When a sheet of TaS2 is calculated with DFT-PBE, the lowest optical phonon at the zone centre (negative if imaginary) is 216.6 cm⁻¹.
When Ta5Ge3 (I4/mcm) (+1.5% biaxial strain in the (001) plane) is calculated with rSCAN, the theoretical band gap is 0.00 eV. In experiments on unstrained Ta5Ge3 (α, I4/mcm), the band gap is 0 eV (metallic, no gap).
When α-Sr2CrO4 (No. 139) (at 6 GPa) is calculated with DFT-PBEsol, the lattice constant a is 3.709 Å, the lattice constant c is 12.38 Å, the density is 5.678 g/cm³, the mean distance to the nearest neighbour is 2.046 Å and the mean distance from the Cr site to its 6 nearest neighbours is 1.889 Å. In experiments on Sr2CrO4 (I4/mmm) at ambient pressure, a = 3.819, c = 12.505 Å (powder XRD).
When BTaC2 (No. 156) is calculated with TPSS, the density of states within about 0.2 eV of the Fermi level is 0.426 states/eV per atom.